We ran r²SCAN+rVV10 on chalcopyrite CdSnAs2 (space group I-42d) and found that its length of lattice vector a is 6.116 Å and its length of lattice vector c is 11.964 Å. In experiments on it, a = 6.092 Å (chalcopyrite, X-ray diffraction).

When γ'-molybdenum monocarbide is calculated with PBE+D3, the length of lattice vector a is 2.981 Å and the length of lattice vector c is 10.680 Å. Measurements on it find a = 2.93, c = 10.97 Å (γ' (Bi)).

We ran B3LYP on KIn(TeO3)2 (space group Pnma) and found that its length of lattice vector a is 13.737 Å, its lattice parameter b is 5.887 Å and its length of lattice vector c is 8.723 Å. Experiment gives KIn(TeO3)2 (Pnma) a = 13.304, b = 5.834, c = 8.251 Å (298 K, diffraction, on the paper's own axes).

We ran r²SCANh on siderite (iron carbonate) (space group R-3c, no. 167) and found that its length of lattice vector a is 4.675 Å and its length of lattice vector c is 15.280 Å. Experiment gives it a = 4.686, c = 15.362 Å (single crystal, single-crystal X-ray diffraction).

When Magnéli phase V5O9 (space group P-1) is calculated with RPBE, the length of lattice vector a is 5.559 Å, the lattice parameter b is 7.117 Å, the length of lattice vector c is 8.481 Å, the unit-cell parameter α is 69.31 deg, the interaxial angle β is 75.27 deg and the unit cell angle ∠(a, b) is 70.62 deg. As measured, it has a = 5.467, b = 7.007 Å (X-ray diffraction, on the paper's own axes).

When NaCl-type thorium mononitride is calculated with vdW-DF2, the length of lattice vector a is 5.292 Å. When it is measured, a = 5.158 Å (NaCl-type, 298 K, recommended average).

When CdI2-type vanadium(II) chloride (space group P-3m1, no. 164) is calculated with r²SCAN+D4, the length of lattice vector a is 3.555 Å and the length of lattice vector c is 5.899 Å. Experimentally, it has a = 3.601, c = 5.835 Å (CdI2 type).

When Mn2 Nb1 (space group P63/mmc, no. 194) is calculated with BLYP, the length of lattice vector a is 4.873 Å and the length of lattice vector c is 8.030 Å. Experiment gives it a = 4.88, c = 7.98 Å (C14 Laves, MgZn2-type, 100 K, single crystal XRD).

When ZrGeTe4 (space group Cmc21) is calculated with optB86b-vdW, the length of lattice vector a is 3.995 Å, the lattice parameter b is 16.048 Å and the length of lattice vector c is 11.045 Å. In experiments on it, a = 3.986, b = 15.95, c = 11.021 Å (orthorhombic layered, single crystal XRD, on the paper's own axes).

When orthorhombic TiPd martensite is calculated with r²SCANh, the length of lattice vector a is 4.505 Å, the lattice parameter b is 2.829 Å and the length of lattice vector c is 4.857 Å. As measured, it has a = 4.55 Å (powder, X-ray diffraction, on the paper's own axes).

When rock-salt NaBr (space group Fm-3m) is calculated with revPBE+D3, the length of lattice vector a is 5.893 Å. Measurements on it find a = 5.96 Å (rock-salt (B1), 298 K).

When calcite-type cobalt carbonate is calculated with DFT-PBE, the length of lattice vector a is 4.690 Å and the length of lattice vector c is 15.042 Å. Experimentally, it has a = 4.659, c = 14.957 Å (G0_1).

When NaCl-type barium selenide is calculated with vdW-DF3-opt2, the length of lattice vector a is 6.585 Å. In the lab, it shows a = 6.6 Å.

We ran HSE06+D3 on inverse Heusler Fe2CoSi and found that its length of lattice vector a is 5.546 Å. Experimentally, Fe2CoSi (F-43m) has a = 5.64 Å (polycrystal, 295 K, powder X-ray diffraction).

When hauerite (MnS2) (space group Pa-3) is calculated with rev-vdW-DF2, the length of lattice vector a is 5.502 Å. Experiment gives it a = 6.101 Å (hauerite).

We ran rev-vdW-DF2 on Co2B (dicobalt boride) (space group I4/mcm, no. 140) and found that its length of lattice vector a is 4.931 Å and its length of lattice vector c is 4.231 Å. Experimentally, it has a = 5.006 Å (295 K, powder XRD).